{"formula": "Ta₂O₅ (tantalum(V) oxide)", "sg": "Pmmn", "case": "(001) plane strained biaxially by +2.25%", "xc": "vdW-DF", "calculated electronic band gap [eV]": 2.11, "experiment": "unstrained Ta2O5 (Amm2): band gap = 4.0 eV (powder, diffuse reflectance)"}
{"formula": "AlIn₄As₅", "sg": "R3m", "xc": "DFT-PBEsol", "calculated electronic band gap [eV]": 0.00}